When D022 VAl3 (pressurized to 6 GPa) is calculated with DFT (PBE) (remark: doubtful), the density of states within about 0.2 eV of the Fermi level is 0.187 states/eV per atom. We ran DFT (PBEsol) on HfZrAlN3 (I4mm, no. 107) (remark: without LO-TO splitting) and found that its highest zone-center phonon is 650 cm⁻¹. We ran DFT (PBEsol) on B1 HfC (uniaxially strained by -1.5% along [001]) and found that its volume is 12.1 Å³ per atom. Experimentally, ZrC (Fm-3m) has a bulk modulus of 206 GPa (298 K). We ran DFT (r2SCAN) on rock-salt ZrC (Fm-3m) and found that its bulk modulus is 231 GPa. Experimentally, KF (NaCl structure, Fm-3m) at ambient pressure has a Grüneisen parameter of 1.52 (from thermal data). Experimentally, KF (rocksalt, Fm-3m) at ambient pressure has a linear thermal expansion coefficient of 31.2 10⁻⁶/K (293 K). When B1 KF (pressurized to 10 GPa) is calculated with DFT (PBE) (remark: doubtful), the mean linear thermal expansion coefficient at 300 K is 12.46 10⁻⁶/K and the mean Grüneisen parameter at 300 K is 1.182. When Be (P63/mmc) is calculated with DFT (r2SCAN), the density of states within about 0.4 eV of the Fermi level is 0.066 states/eV per atom. Experimentally, GaP (F-43m) at ambient pressure has a volume of 20.24 Å³/atom (diffraction). When GaP (pressurized to 1 GPa) is calculated with GFN1-xTB (tight binding), the volume is 22.2 Å³ per atom. We ran WC on K2SrC2O6 (R-3m) (remark: doubtful: it includes the strain energy of another functional's geometry) and found that its formation energy is -2.07 eV per atom. As measured, NaSbF6 (Fm-3m) has a volume of 17.13 Å³/atom (diffraction). We ran DFT (r2SCAN) on NaSbF6 (Fm-3m, no. 225) and found that its volume is 17.7 Å³ per atom. When Ag (under +4.5% shear between [110] and [001]) is calculated with EAM (force field), the energy relative to the unstrained cell is 6.156 meV/atom and the shear stress is 2.564 GPa. Experimentally, unstrained BaTe (Fm-3m) has a bulk modulus of 34.1 GPa (298 K, isothermal). We ran DFT (PBEsol) on rock-salt BaTe (Fm-3m) (-0.75% uniaxial strain along [110]) and found that its bulk modulus is 33 GPa. When HgAl2S4 (I-4) is calculated with DFT (r2SCAN), the electron effective mass is 0.28 electron masses.